MnCr2Mo3B4 (#38) / r2SCAN / highest magnetic moment on any atom: 2.79 μ_B / saturation magnetic polarisation J_s: 0.00 T / modulus of the electron spin polarization P(E_F): 0.00 % / energy advantage of parallel spin alignment over the best alternative arrangement: -4 meV per magnetic atom
NbScGe (#139) / r2SCAN (remark: the magnetic order is undecided) / highest magnetic moment on any atom: 0.18 μ_B / saturation magnetic polarisation J_s: 0.00 T / modulus of the electron spin polarization P(E_F): 0.00 % / energy advantage of parallel spin alignment over the best alternative arrangement: -4 meV per magnetic atom
molybdenum(III) oxide (#167) / r²SCAN+U / highest magnetic moment on any atom: 1.70 μ_B / saturation magnetic polarisation J_s: 0.00 T / energy advantage of parallel spin alignment over the best alternative arrangement: -203 meV per magnetic atom
SnCoSc (#62) / r2SCAN / highest magnetic moment on any atom: 1.38 μ_B / saturation magnetic polarisation J_s: 0.00 T / modulus of the electron spin polarization P(E_F): 0.00 % / energy advantage of parallel spin alignment over the best alternative arrangement: -61 meV per magnetic atom
Mn6Co5Ge (Cmmm) / r2SCAN / highest magnetic moment on any atom: 3.23 μ_B / saturation magnetic polarisation J_s: 2.13 T / modulus of the electron spin polarization P(E_F): 12 % / energy advantage of parallel spin alignment over the best alternative arrangement: 75 meV per magnetic atom
Ni5MnAs (#123) / r²SCAN+rVV10 / highest magnetic moment on any atom: 3.65 μ_B / saturation magnetic polarisation J_s: 0.69 T / modulus of the electron spin polarization P(E_F): 18 % / energy advantage of parallel spin alignment over the best alternative arrangement: 9 meV per magnetic atom
L12 Co3Ta (#221) / r2SCAN / highest magnetic moment on any atom: 0.84 μ_B / saturation magnetic polarisation J_s: 0.45 T / modulus of the electron spin polarization P(E_F): 92 % / energy advantage of parallel spin alignment over the best alternative arrangement: 25 meV per magnetic atom
CoFeHo (#74) / r2SCAN (remark: 4f moments left out) / highest magnetic moment on any atom: 2.66 μ_B / saturation magnetic polarisation J_s: 0.78 T / modulus of the electron spin polarization P(E_F): 39 % / energy advantage of parallel spin alignment over the best alternative arrangement: 109 meV per magnetic atom
CuSc2Si2 (#12) / r2SCAN (remark: the magnetic order is undecided) / highest magnetic moment on any atom: 0.15 μ_B / saturation magnetic polarisation J_s: 0.06 T / modulus of the electron spin polarization P(E_F): 36 %
V3Mn2O8 (#12) / r²SCAN+U / highest magnetic moment on any atom: 4.15 μ_B / saturation magnetic polarisation J_s: 0.00 T / energy advantage of parallel spin alignment over the best alternative arrangement: -3 meV per magnetic atom
Cd3Zr5 (#123) / r2SCAN (remark: the magnetic order is undecided) / highest magnetic moment on any atom: 0.48 μ_B / saturation magnetic polarisation J_s: 0.04 T / modulus of the electron spin polarization P(E_F): 2 % / energy advantage of parallel spin alignment over the best alternative arrangement: 1 meV per magnetic atom
InVNbC (#186) / r2SCAN / highest magnetic moment on any atom: 0.41 μ_B / saturation magnetic polarisation J_s: 0.00 T / modulus of the electron spin polarization P(E_F): 0.00 % / energy advantage of parallel spin alignment over the best alternative arrangement: -5 meV per magnetic atom
AgNpSe2 (P21/c) / r2SCAN / highest magnetic moment on any atom: 3.79 μ_B / saturation magnetic polarisation J_s: 0.48 T / energy advantage of parallel spin alignment over the best alternative arrangement: 2 meV per magnetic atom
TiMn2Ba3O9 (#166) / r²SCAN+U / highest magnetic moment on any atom: 2.59 μ_B / saturation magnetic polarisation J_s: 0.00 T / energy advantage of parallel spin alignment over the best alternative arrangement: -51.3 meV per magnetic atom
Ni4Fe3Zr2 (#12) / r²SCAN+rVV10 (remark: the magnetic order is undecided) / highest magnetic moment on any atom: 2.54 μ_B / saturation magnetic polarisation J_s: 0.76 T / modulus of the electron spin polarization P(E_F): 34 % / energy advantage of parallel spin alignment over the best alternative arrangement: 3 meV per magnetic atom
barium manganese arsenide (#139) / r2SCAN / highest magnetic moment on any atom: 3.94 μ_B / saturation magnetic polarisation J_s: 0.00 T / energy advantage of parallel spin alignment over the best alternative arrangement: -441 meV per magnetic atom [experimental value: ordered moment = 3.9 μB (ThCr2Si2 type, for Mn)]